Simulation summary

Experiment gives NbBaO3 (Pm-3m) a = 4.093 Å (perovskite, second of two samples, powder diffraction). DFT (r2SCAN) predicts that cubic perovskite NbBaO3 has a density ρ of 6.707 g/cm³, an average distance from each atom to its closest neighbor of 2.219 Å, a cell length a of 4.099 Å and a ⟨d⟩ from the Nb site to its 6 NNs of 2.050 Å.

DFT (PBEsol) predicts that MgZnO2 (R-3m) has a density ρ of 5.299 g/cm³, an average distance from each atom to its closest neighbor of 2.111 Å, a cell length a of 3.006 Å, a unit-cell edge length c of 14.62 Å and a minimum distance from Zn to any other atom of 2.139 Å.

DFT (r2SCAN) gives ordered W0.5Mo1.5N (P-4m2, No. 115) (P-4m2-type order, 33% pairs of dissimilar atoms) a density ρ of 11.51 g/cm³, an average distance from each atom to its closest neighbor of 2.097 Å, a cell length a of 4.276 Å and a unit-cell edge length c of 7.888 Å.

DFT (PBE) predicts that Li3CoF6 (R-3) has a density ρ of 3.099 g/cm³, an average distance from each atom to its closest neighbor of 1.908 Å, a cell length a of 8.536 Å, a unit-cell edge length c of 9.874 Å and a ⟨d⟩ from the Co site to its 6 NNs of 1.900 Å.

DFT (PBE) gives ordered MgSe0.4Te0.6 (Cm, No. 8) a density ρ of 3.525 g/cm³, an average distance from each atom to its closest neighbor of 2.665 Å, a cell length a of 14.79 Å, a b-axis length of 4.456 Å, a unit-cell edge length c of 10.91 Å and an interaxial angle β in the conventional cell of 119.8 deg.

DFT (PBEsol) predicts that ordered MgS0.625Se0.375 (P3m1, No. 156) has a density ρ of 2.577 g/cm³, an average distance from each atom to its closest neighbor of 2.466 Å, a cell length a of 4.075 Å, a unit-cell edge length c of 26.51 Å and a ⟨d⟩ from the Mg site to its 4 NNs of 2.493 Å.

Experimentally, CrVO4 (Cmcm) has a = 5.568, b = 8.208, c = 5.977 Å (orthorhombic CrVO4-type (phase III), 300 K, powder XRD, on the paper's own axes). DFT (PBE) predicts that orthorhombic chromium orthovanadate has a density ρ of 3.894 g/cm³, an average distance from each atom to its closest neighbor of 1.763 Å, a cell length a of 5.584 Å, a b-axis length of 8.356 Å, a unit-cell edge length c of 6.103 Å and a minimum distance from Cr to any other atom of 1.949 Å.

DFT (PBE) gives Sr2AgTlO4 (P4/mmm) a density ρ of 5.855 g/cm³, an average distance from each atom to its closest neighbor of 2.250 Å, a cell length a of 4.213 Å, a unit-cell edge length c of 8.813 Å and a ⟨d⟩ from the Tl site to its 6 NNs of 2.195 Å.